Simulation summary

## CoNiGe2 [Pmn21], (010) surface, 15.9 Å film
r2SCAN results
mean distance to the nearest neighbour: 2.326 Å
distance between the film's outermost nuclei: 14.88 Å
shortest distance between two atoms: 2.306 Å

## Cu4O3 [I4_1/amd], Cd at the Cu position (Cd(Cu)) (4-fold site), 1 in 16
r2SCAN results
substitution energy: -0.42 eV

## CuMg2As2O8 [P-1], neutral He interstitial defect (He(i)), 26-atom cell
PBEsol results
net spin moment of the cell: 2 μB
largest spin moment on one atom: 0.626 μB

## MgZn2S3 [Cm], In substituting for Zn, 1 in 10
BEEF-vdW results
net spin moment of the cell: 0.924 μB
largest spin moment on one atom: 0.232 μB

## SnAg2MgTe4 [I-4], Pb at the Ag position (Pb(Ag)) (site 2 of 2), 1 in 8
HSE06 results
calculated widest gap near the Fermi level: 0.554 eV
calculated gap between filled and empty levels: 0.000 eV

## Li2H4O2BrI [Pmm2], neutral H vacancy (V(H)) (site 1 of 2), 40-atom cell
LAK results
net spin moment of the cell: 1 μB
largest spin moment on one atom: 0.386 μB

## V2Se3 [P-1], (110) surface, 8.0 Å film
PBEsol results
remark: not the ground state
net magnetic moment: 0.21 μB/atom

## AlGa3Ba2 [Fmmm], neutral Ba vacancy (V(Ba)) (next to 2 Al and 10 Ga), 24-atom cell, from the pure elements
PET-OMat-S (machine-learned potential) results
formation energy: 2.58 eV

## Pt7ZrSi2 [I4/mmm]
optPBE-vdW results
remark: doubtful: it includes the strain energy of another functional's geometry
formation energy: -0.82 eV/atom

## VW2Ta5C8 [Cm], neutral C vacancy (Vac(C)) (next to 3 Ta and 3 W), 48-atom cell, from the pure elements
HSE06 results
remark: doubtful: it includes the strain energy of another functional's geometry
formation energy: -0.32 eV

## Sn4ZnPt3La2 [P-4m2]
optPBE-vdW results
calculated band gap: 0.00 eV

## Al4Ni2PtCo [I4/mmm], neutral Pt on the Ni site (Pt(Ni)), 32-atom cell
r2SCAN results
mean outward shift of the defect site's first shell of neighbours: 0.061 Å
largest shift of a host atom: 0.063 Å

## chalcopyrite MgGeAs2, Se at the Ge position (Se(Ge)), 1 in 8
PBEsol results
substitution energy: 1.67 eV

## Ga3RuSc [Pm-3m], Zn at the Ga position (Zn(Ga)) (14-fold site), 1 in 18
r2SCAN results
density of states within about 0.4 eV of the Fermi level: 0.346 states/eV per atom

## Hf3WC4 [C2/m], (010) surface, 6.4 Å film
r2SCAN results
calculated band gap: 0.00 eV

## ZnMg2O3 [P4_2/mmc], In at the Zn position (In(Zn)), 1 in 4
HSE06 results
remark: doubtful: the moment doesn't fit the electron count, so bands are partly filled on this k-mesh
calculated widest gap near the Fermi level: 2.882 eV
calculated gap between filled and empty levels: 0.000 eV
net spin moment of the cell: 0.750 μB
largest spin moment on one atom: 0.117 μB

## K2RuOsO2Cl8 [P-1]
r2SCAN+D3(BJ) results
density: 3.684 g/cm³
mean distance to the nearest neighbour: 2.306 Å
lattice constant a: 6.331 Å
lattice constant b: 7.425 Å
lattice constant c: 8.050 Å
mean distance from Os to its 2 nearest neighbours: 1.794 Å

## L10 RhV
WC results
density of states within about 0.2 eV of the Fermi level: 1.089 states/eV per atom
mean Fermi velocity: 4.401 10⁵ m/s

## AgYSrSe3 [C2/m], neutral Se on the Ag site (Se(Ag)), 36-atom cell
rMS-RPBEl results
net spin moment of the cell: 0.999 μB
largest spin moment on one atom: 0.223 μB

## triclinic WCuO4, Fe at the Cu position (Fe(Cu)), 1 in 4
HISS results
remark: not the ground state; doubtful
calculated widest gap near the Fermi level: 2.386 eV
lab value: undoped WCuO4 (triclinic, wolframite-related, P-1): band gap 2.3 eV (300 K, optical absorption)

## Pd4MgBa2Sb3 [P-4m2]
optB88-vdW results
density of states within about 0.4 eV of the Fermi level: 0.458 states/eV per atom

## alpha-Ga2O3 [R-3c], Ge substituting for O, 1 in 24
HSE06 results
calculated widest gap near the Fermi level: 2.356 eV
calculated gap between filled and empty levels: 2.356 eV
lab value: undoped Ga2O3 (α, corundum, R-3c): band gap 5.1 eV

## CsTe2O6 [Fd-3m], neutral O vacancy (V(O)), 36-atom cell, from the pure elements
mBEEF results
remark: doubtful: it includes the strain energy of another functional's geometry
formation energy: 1.44 eV

## GeCu2O4 [C2/c], Cr at the Ge position (Cr(Ge)), 1 in 4
MS2 results
net spin moment of the cell: 2 μB
largest spin moment on one atom: 1.685 μB